Simulation summary

formula; space group; system; method; volume [A^3/atom]; experiment
2H-SiC; P63mc, hexagonal; -; Vashishta (force field); 10; volume = 10.34 Å³/atom (diffraction)
AgZnN; F-43m, cubic; -; PBEsol; 13; -
Ba2AsCl; R-3m, rhombohedral; -; PBEsol; 35; -
rock-salt PbSe; Fm-3m, cubic; -; r2SCAN; 29; volume = 28.45 Å³/atom (120 K, diffraction)
NiAs-type NiBi; -; -; PBE; 20; -
GaScIn2N4; R3m, rhombohedral; -; PBEsol; 11; -
NbCo2Al; P4/mmm, tetragonal; -; MACE-MPA-0 (machine-learned potential); 13; -
hcp Ag; P63/mmc; +2% uniaxial strain along [1-100]; PBEsol; 17; unstrained Ag (P63/mmc): volume = 17.81 Å³/atom (diffraction)
MgB2SnO6; R-3, rhombohedral; -; PET-OMAD-S (machine-learned potential); 10; volume = 9.55 Å³/atom (diffraction)
LaAlGe; I41md, tetragonal; +3.6% biaxial strain parallel to (001); PBEsol; 24; unstrained LaAlGe (I41md): volume = 23.23 Å³/atom (diffraction)
hcp Sn; -; -; GFN1-xTB (tight binding); 20; Sn (I41/amd): volume = 27.06 Å³/atom (298 K, diffraction)
Cs3KF4; Pm-3m, cubic; -; PET-OMAD-S (machine-learned potential); 25; -
bcc W; -; -; r2SCAN; 16; volume = 15.85 Å³/atom (diffraction)
MgCdHgS3; P3m1; -; PET-OMAD-S (machine-learned potential); 24; -
bcc Nb; -; -; r2SCAN; 18; volume = 18.56 Å³/atom (diffraction)
zinc-blende ZnSe; F-43m; -0.8% uniaxial strain along [001]; PBE; 24; unstrained ZnSe (F-43m): volume = 22.55 Å³/atom (diffraction)
B3N2As; I-4m2, tetragonal; -0.8% biaxial strain parallel to (001); PET-MAD-S 1.6 (machine-learned potential); 8; -
Cr3Si-type Mo3Al; -; -; MACE-MPA-0 (machine-learned potential); 15; -
vacancy-ordered double perovskite Cs2TeI6; -; -; PBEsol; 43; -
KTaO3; Pm-3m, cubic; -0.75% biaxial strain parallel to (001); PBEsol; 13; unstrained KTaO3 (Pm-3m): volume = 12.69 Å³/atom (298 K, diffraction)
Rb; Im-3m; -; PBE; 74; volume = 87.10 Å³/atom (5 K, diffraction)
hcp Sc; P63/mmc, hexagonal; -1.5% [0001] uniaxial strain; r2SCAN; 25; unstrained Sc (P63/mmc): volume = 25.00 Å³/atom (diffraction)
Au2PdSn; P-6m2, hexagonal; -; r2SCAN; 21; -
MgAgAs-type HfNiSn; -; -; LDA; 18; volume = 18.77 Å³/atom (diffraction)